chalcopyrite InAgS2 [I-42d, no. 122] by PBE0 -> volume 25 Å³/atom [measured: volume = 24.16 Å³/atom (diffraction)]
Ti17O32 [Imm2, no. 44] by r2SCAN -> mean surface energy of the equilibrium shape 0.82 J/m², share of the equilibrium shape on its main form of face 44 %, flatness of the equilibrium shape 1.05, elongation of the equilibrium shape 1.32, sphericity of the equilibrium shape 0.86, formation energy of a 5 nm particle -3.201 eV per atom
In24Ra27RbOSe19 [Cm, no. 8] by r2SCAN -> density 6.51 g/cm³, energy above competing phases 25 meV/atom, cohesive energy 3.51 eV/atom, states at Fermi level 0.11 per eV per atom
triclinic CaGe2O5 by r2SCAN -> volume 11 Å³/atom [measured: volume = 11.35 Å³/atom (diffraction)]
Ca3RbGe4 [Pmmn, no. 59] by r2SCAN -> formation energy -0.6 eV/atom
(2-1-13)-oriented Al7ScO12 surface [R3, no. 146] by r2SCAN -> surface energy 1.9 J/m2
(100)-oriented Ni2Ba2GeP surface [Cmc21, no. 36] by r2SCAN -> surface energy 0.5 J/m2
RbHoCdSe3 [Cmcm] by r²SCAN+rVV10 (remark: 4f moments left out) -> magnetic moment 0.0 μB/atom
Li3AgMgBeAl4Se2S8 [P1] by r²SCANh -> computed least direct gap 4.27 eV, computed band gap with spin-orbit coupling 4.26 eV, density 2.79 g/cm³, energy above competing phases 36 meV/atom
Y4ON3 [Pm-3m, no. 221] by r2SCAN -> bulk modulus 170 GPa
Cs5As3O10 [P212121] by HSE06 -> computed least direct gap 5.33 eV
NbTiGdO6 [P21/c, no. 14] by HSE06 -> computed least direct gap 4.94 eV
RhPt2O6 [P42/mnm, no. 136] by r2SCAN -> volume 11 Å³/atom
MoO3 [P21/c] by r²SCAN+U+rVV10 -> formation energy -1.9 eV/atom [measured: MoO3 (orthorhombic, Pnma): formation enthalpy = -1.93 eV/atom (298 K)]
V2Cr2In3KCl12 [C2, no. 5] by r2SCAN -> density 3.46 g/cm³, energy above competing phases 34 meV/atom, cohesive energy 3.43 eV/atom
(150)-oriented NiTiB2 surface [Cmcm, no. 63], non-spin-polarized by r2SCAN -> work function 4.5 eV
Ga5CoCa [P4/mmm, no. 123] by r2SCAN -> magnetic moment 0.0 μB/atom
Ti3Bi2Nd2O12 [Aea2, no. 41] by HSE06 (remark: or more, without spin-orbit coupling) -> electron mass in HSE06, in the heaviest direction 50 mₑ
Ga4CoK [Pmma, no. 51] by r²SCAN+rVV10 -> shear modulus 27 GPa, Young's modulus 66 GPa
(11-26)-oriented ThLaB4C2 surface [R-3m, no. 166] by r2SCAN -> work function 2.9 eV
Y3AsS3 [Pm-3m, no. 221] by HSE06 -> computed least direct gap 1.08 eV, computed band gap with spin-orbit coupling 1.01 eV
W3Al2Li2TeO16 [P1, no. 1] by r2SCAN -> density 6.71 g/cm³, energy above competing phases 22 meV/atom, cohesive energy 5.76 eV/atom
ScGdO3 [Pnma, no. 62] by BEEF-vdW -> volume 13 Å³/atom [measured: volume = 12.47 Å³/atom (diffraction)]
BeCaBa2O4 [P21/c, no. 14] by r²SCAN+rVV10 -> bulk modulus 83 GPa